crystal, space group, case, functional, remark, result, measured
hexagonal rhenium diboride, -, -, rSCAN, -, volume 9 Å³/atom, volume 9.08 Å³/atom (diffraction)
Ag2CO3, P21/m, -2.4% uniaxial strain along [010], DFT-r2SCAN, -, lattice constant a 3.180 Å; lattice constant b 9.426 Å; lattice constant c 4.987 Å; density 6.138 g/cm³; mean distance to the nearest neighbour 1.596 Å; shortest distance from O to its first shell of neighbours 1.286 Å, "Ag2CO3 (P21/m): a = 4.852, b = 9.549, c = 3.254 Å (295 K, synchrotron X-ray powder diffraction, on the paper's own axes); unstrained Ag2CO3 (P21/m): density 6.1 g/cm³"
Ti₂ZnSn, "Pmmm, no. 47", under 1.5 GPa pressure, DFT-PBE, -, density of states within about 0.2 eV of the Fermi level 0.749 states/eV per atom; mean Fermi velocity 3.275 10⁵ m/s, -
t-tellurium, -, -, rev-vdW-DF2, -, lowest optical phonon at the zone centre (negative if imaginary) 80.93 cm⁻¹, -
Re₂N₃F₃, "C2, no. 5", uniaxial strain ∥ [001]: +1.5%, DFT-PBEsol, -, volume 13 Å³/atom, -
Tl₂TaNbO₆, "P4/mmm, no. 123", "+3% strain along [110], no Poisson relaxation", DFT-PBE, doubtful: it includes the strain energy of another functional's geometry, energy relative to the unstrained cell -2.656 meV/atom, -
TaSbO₅, "Cmmm, no. 65", under 20 GPa pressure, DFT-HSE06, -, computed band gap 2.6 eV, -
Nb₃AlCN₃, "Pmm2, no. 25", -, rSCAN, -, computed band gap 0.0 eV, -